According to DFT-PBEsol, PdCuBa2Ge6 (space group Amm2) has an average volume per atom of 20.8 Å^3/atom.

At the PET-OMAD-S (machine-learned potential) level, GaSc2N3 (space group Pmmm) shows an average volume per atom of 10.6 Å^3/atom.

According to GFN1-xTB (tight binding), Al3InBAs5 (space group R3m) has an average volume per atom of 20.7 Å^3/atom.

At the optB88-vdW level, TaPt (space group P4/nmm) (+3% biaxial strain in the (100) plane) shows an average volume per atom of 17.3 Å^3/atom.

According to DFT (r2SCAN), NaC (space group P-62m) has an average volume per atom of 16.2 Å^3/atom. As measured, NaC (I41/acd) has a volume of 18.01 Å³/atom (diffraction).

According to DFT (r2SCAN), Al3Zn2Y (space group P6/mmm) has an average volume per atom of 17.9 Å^3/atom.

According to rVV10, SbF3 (space group Ama2) has an average volume per atom of 15.8 Å^3/atom. Experiment gives it a volume of 16.76 Å³/atom (diffraction).

At the SevenNet-l3i5 (machine-learned potential) level, MgK2GeO4 (space group I-4) shows an average volume per atom of 16.2 Å^3/atom.

According to r²SCAN+D3(BJ), NbYO4 (space group P2/c) has an average volume per atom of 12.1 Å^3/atom. When NbYO4 (C2/c) is measured, the volume is 12.22 Å³/atom (diffraction).

According to hybrid DFT (HSE06), Al3InSb4 (space group P3m1) (+2% biaxial strain in the (11-20) plane) has an average volume per atom of 31.6 Å^3/atom.

At the PET-OMat-S (machine-learned potential) level, SrLi2Se2 (space group P-3m1) shows an average volume per atom of 23.4 Å^3/atom.

At the WC level, Bi2Na (space group Fd-3m) shows an average volume per atom of 33.7 Å^3/atom.

According to DFT-PBEsol, AlRu (space group R-3m) has an average volume per atom of 13.2 Å^3/atom. When AlRu (Pm-3m) is measured, the volume is 13.39 Å³/atom (diffraction).

At the PET-OMat-S (machine-learned potential) level, Cu2ZnSiS4 (space group Pc) (-2% uniaxial strain along [100]) shows an average volume per atom of 18.2 Å^3/atom. Experiment gives unstrained Cu2ZnSiS4 (Pmn21) a volume of 18.26 Å³/atom (296 K, diffraction).

At the hybrid DFT (HSE06) level, ZrN (space group P-62m) (+2.4% biaxial strain in the (0001) plane) shows an average volume per atom of 13.4 Å^3/atom. In experiments on unstrained ZrN (Fm-3m), the volume is 11.99 Å³/atom (diffraction).

At the DFT-PBEsol level, Cs3NaW2O8 (space group P-3m1) shows an average volume per atom of 20.2 Å^3/atom.

According to r²SCAN+SOC, Ti4Sc4Si3Ge (space group I4mm) has an average volume per atom of 18.2 Å^3/atom.

At the DFT-PBEsol level, rock salt CaSe (space group Fm-3m) (+1% uniaxial strain along [111]) shows an average volume per atom of 25.4 Å^3/atom.

At the DFT (r2SCAN) level, VZrO4 (space group Pc) shows an average volume per atom of 10.7 Å^3/atom.

At the DFT-PBEsol level, cubic CsCdCl3 (space group Pm-3m) (+4.5% biaxial strain in the (001) plane) shows an average volume per atom of 30.1 Å^3/atom. When unstrained CsCdCl3 (Pm-3m) is measured, the volume is 28.12 Å³/atom (diffraction).

According to DFT-PBEsol, delta-SnAu has an average volume per atom of 22.6 Å^3/atom. When it is measured, the volume is 22.35 Å³/atom (diffraction).

At the HSE03 level, Hf2AlSi2 (space group Immm) (+1.6% biaxial strain in the (010) plane) shows an average volume per atom of 17.0 Å^3/atom.

According to GFN1-xTB (tight binding), 27R-SiC (space group R3m) (+1.6% biaxial strain in the (0001) plane) has an average volume per atom of 11.6 Å^3/atom. In experiments on unstrained SiC (27-layer polytype, R3m), the volume is 10.34 Å³/atom (diffraction).

According to DFT (LDA), Zn2Mg3O5 (space group I4/mmm) has an average volume per atom of 9.2 Å^3/atom.